| Crystal | Space group | System | Functional | Computed band gap Eg [eV] | measured |
|---|---|---|---|---|---|
| Zr6CN5 | P-3m1 | - | HSE | 0.00 | - |
| rhombohedral BCl2O3RbZn2 | R32, no. 155 | - | vdW-DF3-opt1 | 3.80 | optical gap = 6.26 eV (UV absorption) |
| Br3F | Cmc21 | - | HSE06+D3 | 3.02 | - |
| orthorhombic S5Sn4Sr | Immm, no. 71 | - | r²SCAN | 0.34 | - |
| orthorhombic Ca4MgTe5 | Immm, no. 71 | +2% biaxial strain in (001), no Poisson relaxation | HLE17 | 2.35 | - |
| stannite-type Cu2HgSnTe4 | - | - | r²SCAN0 | 1.09 | - |
| Nb2TaMo | C2/m | - | PBEsol+DMFT | 0.00 | - |
| NaAlPH | P63mc | at 7.5 GPa | r²SCAN0 | 3.74 | - |
| orthorhombic Al2Ga2N3P | Cmm2, no. 35 | - | HSE | 0.88 | - |
| tetragonal Al2CaSe4 | I-4, no. 82 | - | evGW0@r²SCAN | 4.76 | - |
| Zn3BiClI2 | Pm | - | B1WC | 0.92 | - |
| orthorhombic La2PtRuSi6 | Amm2, no. 38 | - | LDA | 0.00 | - |